Calculated properties

Crystal; Space group; System; Method; Remark; Result; experimental value
SrGeF; No. 166; -; DFT (PBEsol); -; E_form -2.21 eV/atom; -
Ba2CaScSb2; No. 115; -; optB88-vdW; -; E_form -0.80 eV/atom; -
MnPdNi2; No. 123; -; DFT (r2SCAN); -; lowest Γ-point phonon frequency excluding acoustic modes (imaginary reported as negative) 166.6 1/cm; -
two-layer pseudowollastonite (CaSiO3); No. 15; +1% biaxial strain in the (001) plane; DFT (r2SCAN); without LO-TO splitting; ω_max(Γ) 1169 1/cm; -
LiNb3O8; No. 15; -; DFT (PBEsol); -; "hole effective mass m_h* harmonically averaged over directions 1.919 mₑ; modulus of rigidity (Hill average) 56.27 GPa; E_Hill 142.8 GPa; highest phonon frequency at q = 0 for the cell used in the calculation 876.7 1/cm; Hill-averaged Poisson ratio 0.269; longitudinal wave velocity of the polycrystalline aggregate 5.958 km/s"; -
Cu2HgPbS4; No. 121; +2% biaxial strain in the (001) plane; hybrid DFT (HSE06); -; "strain energy E_s 3.478 meV per atom; mean in-plane stress σ_∥ (positive = tensile) 1.271 GPa"; -
Ba2CdWO6; No. 87; at 2 GPa; N12-SX; -; computed band-gap energy 4.81 eV; -
MoTeS4; No. 10; -; DFT (r2SCAN); -; net magnetic moment μ 0.33 μ_B/atom; -
Al4P3Sb; No. 160; +1.2% uniaxial strain along [0001]; DFT (r2SCAN); -; atomic volume 22.7 Å3/atom; -
Mg2STe; I-42d; -; MACE-MPA-0 (machine-learned potential); -; atomic volume 28.4 Å3/atom; -
Nb3Mo3SnGe; No. 146; -; DFT (r2SCAN); -; E_form -0.23 eV/atom; -
Mg2ZnO3; No. 187; +2% biaxial strain in the (0001) plane; evGW@r2SCAN; -; computed band-gap energy 4.75 eV; -
TiSiC2; No. 115; +2.4% uniaxial strain along [100]; DFT (r2SCAN); without LO-TO splitting; ω_max(Γ) 758 1/cm; -
Lu2NiZn; No. 225; -; PET-OMat-S (machine-learned potential); -; "longitudinal wave velocity of the polycrystalline aggregate 3.489 km/s; transverse sound velocity v_t of the polycrystalline aggregate 1.740 km/s; Debye temperature (elastic) 216.6 K"; -
Ti3AuN; No. 221; -; DFT (PBEsol); -; "elastic stiffness c44 64.33 GPa; maximum local spin moment 0.129 μ_B; Hill-averaged Poisson ratio 0.329; longitudinal wave velocity of the polycrystalline aggregate 5.908 km/s; transverse sound velocity v_t of the polycrystalline aggregate 2.986 km/s; Debye temperature (elastic) 416.9 K"; -
Lu4N2O3; No. 12; -; OFR2; doubtful: it includes the strain energy of another functional's geometry; E_form -2.71 eV/atom; -
InSbSe3; No. 36; +1.5% uniaxial strain along [100]; r2SCAN+D3(BJ); -; lowest Γ-point phonon frequency excluding acoustic modes (imaginary reported as negative) 35.32 1/cm; -
Cs6Au4BrCl; No. 139; -; GW (G0W0@r2SCAN); -; computed E_g (direct) 3.343 eV; -
Al; Fm-3m; -1.2% uniaxial strain along [111]; WC; -; atomic volume 16.1 Å3/atom; unstrained Al (Fm-3m): volume = 16.41 Å³/atom (diffraction)
galena (PbS); No. 225; -2% biaxial strain in the (111) plane; DFT (PBEsol); without LO-TO splitting; ω_max(Γ) 89 1/cm; unstrained PbS (Fm-3m): highest zone-centre phonon = 65 cm⁻¹ (at 300 K)
InGaV2O8; No. 12; -; PET-OMAD-S (machine-learned potential); -; B_0 89 GPa; -
Y2TiInN; No. 123; -; rev-vdW-DF2; -; atomic volume 19.6 Å3/atom; -
ZrNiCuIn; F-43m; -; hybrid DFT (HSE06); -; E_form -0.41 eV/atom; -
RhPt2Sn; P4/mmm; +2.4% uniaxial strain along [110], other dimensions held; WC; -; "electronic DOS in a window of about ±0.2 eV centered on the Fermi energy 0.662 states/eV per atom; avg. Fermi velocity v_F 2.853 10⁵ m/s"; -